Q: What does PBEsol give for monoclinic NiPdPt₂Si₄ [Pm] (+1.2% biaxial strain in the (100) plane)?
A: The density of electronic states g(E) within roughly 0.2 eV on either side of the Fermi level is 0.314 states/eV per atom.

Q: What does GW (G0W0 from PBEsol) give for monoclinic NbTaLi₂O₆ [C2]?
A: The computed minimum direct energy gap is 5.699 eV.

Task: estimate the PBE result for orthorhombic Si₃Ge₂Sn [Imm2].
Answer: computed electronic band gap 0.3 eV

Q: What does r2SCAN give for rhombohedral AlSc₂YN₄ [R3m]?
A: The lowest zone-center optical phonon frequency (negative if imaginary) is 122.4 1/cm, the average ε∞ is 8.570 and the mean long-wavelength refractive index is 2.927.

Task: estimate the mBJ result for spinel Rh₂CoO₄ (+2% biaxial strain in the (001) plane).
Answer: largest single-site spin moment (m_max) 2.753 Bohr magnetons
When unstrained Rh2CoO4 (cubic spinel, Fd-3m) is measured, the ordered moment is 3.11 μB (for Co, 4 K, neutron powder diffraction).

Task: estimate the HSE06 result for ScSbSe2Te [R3m].
Answer: computed minimum direct energy gap 1.466 eV

Task: estimate the r2SCAN result for trigonal Al₂BiLaO₆ [P3̄m1].
Answer: E_form -2.7 eV/atom

Task: estimate the r2SCAN result for CaTl3 [Pm-3m].
Answer: density of electronic states g(E) within roughly 0.2 eV on either side of the Fermi level 0.522 states/eV per atom

Task: estimate the PBEsol result for HfMoN2 [P-6m2] (at 15 GPa).
Answer: volume per atom 10 Å^3/atom

Task: estimate the PBEsol result for baddeleyite-type HfO₂.
Answer: compression modulus 196 GPa
In the lab, HfO2 (P21/c) shows a bulk modulus of 195 GPa (X-ray diffraction under pressure).

Task: estimate the r2SCAN result for hexagonal PtB [P6₃/mmc] (on the lattice of LiB).
Answer: ⟨dNN⟩ 1.934 angstrom and average of the 3 shortest interatomic distances from the Pt site 2.319 angstrom

Task: estimate the SevenNet-l3i5+D3(BJ) (machine-learned potential) result for tetragonal Al₂ScLuO₆ [I4̄2m] (remark: without LO-TO splitting).
Answer: maximum zone-center phonon frequency (no LO-TO splitting) 825 1/cm

Q: What does PBEsol give for tetragonal NbVBa₂O₆ [P4/mmm] (+0.75% uniaxial strain along [001])?
A: The a is 4.012 angstrom, the c lattice constant is 8.088 angstrom, the calculated density is 6.564 g cm⁻³, the ⟨dNN⟩ is 2.156 angstrom, the shortest V–neighbor distance in the first coordination shell is 2.006 angstrom and the longest V–neighbour distance in the first coordination sphere is 2.045 angstrom.

Task: estimate the LDA result for tetragonal Bi₂Mn₂Ba [I4/mmm] (+1.2% biaxial strain in the (100) plane).
Answer: largest single-site spin moment (m_max) 3.698 Bohr magnetons
When unstrained Bi2Mn2Ba (ThCr2Si2-type, I4/mmm) is measured, the ordered moment is 3.83 μB (single crystal, for Mn, 4 K, single-crystal neutron diffraction).

Task: estimate the PBEsol result for monoclinic SnPbLa₂S₆ [P2₁/c] (-3.6% uniaxial strain along [100]).
Answer: a 9.416 angstrom, unit cell dimension b 6.751 angstrom, c lattice constant 7.596 angstrom, calculated density 5.476 g cm⁻³, ⟨dNN⟩ 2.652 angstrom and shortest Sn–neighbor distance in the first coordination shell 2.470 angstrom

Q: What does r2SCAN give for trigonal Sn₆C₅Ge [P31m]?
A: The calculated density is 6.574 g cm⁻³, the ⟨dNN⟩ is 2.227 angstrom, the a is 6.385 angstrom, the c lattice constant is 6.046 angstrom and the mean radius of the first coordination shell around the tin site is 2.215 angstrom.